Simulation summary

| Compound | Symmetry | System | observed | Functional | Remark | Calculated band gap [eV] |
|---|---|---|---|---|---|---|
| zinc-blende AlAs | - | - | band gap 2.16 eV (298 K) | GW (G0W0 from PBE) | - | 2.07 |
| LiMg2Pt | Fm-3m, no. 225 | +2% biaxial strain in (111), no Poisson relaxation | - | DFT-PBE | - | 0.00 |
| CuFeV4O12 | P-1 | +1% uniaxial strain along [100] | - | DFT-r2SCAN | doubtful: the gap is so narrow that the bands may be crossed or inverted | 0.13 |
| BaSrHfTiO6 | P4/nmm, no. 129 | - | - | r²SCAN0 | - | 4.40 |
| B1 BaSe | - | - | band gap 3.7 eV | TASK | - | 3.45 |
| IrPtGeSi | Pm | +1% biaxial strain in the (010) plane | - | r²SCAN+rVV10 | - | 0.00 |
| MgCdZn3S5 | R3m | - | - | PW91 | - | 1.71 |
| Ti4Co7Ge3Si3 | R3m, no. 160 | biaxially strained by -3% in the (0001) plane | - | rSCAN | - | 0.00 |
| CdHgS2 | P-4m2, no. 115 | - | - | B3LYP | - | 1.43 |
| cubic SrHfO3 | Pm-3m | - | band gap 6.1 eV (cubic perovskite) | HSE06@PBE | - | 5.52 |
| InScO3 | R3m, no. 160 | using the InAlO3 cell parameters | - | GW (G0W0 from PBEsol) | - | 4.76 |
| Ga2AlP3 | I-4m2, no. 119 | - | - | GLLB-SC | - | 2.68 |
| VNbO4 | I41md | - | - | PBE+U | - | 1.79 |
| CdZnSe2 | P3m1, no. 156 | +1% biaxial strain in (0001), no Poisson relaxation | unstrained CdZnSe2 (alloy, F-43m): band gap 2.1 eV (experimental value quoted from Adachi's 2009 compilation) | B3PW91 | - | 1.88 |
| 15R-ZnS | - | - | ZnS (zincblende, F-43m): band gap 3.68 eV (300 K) | PBE+D3(BJ) | - | 2.11 |
| WGe2SiO8 | P3, no. 143 | - | - | DFT-PBE | - | 3.06 |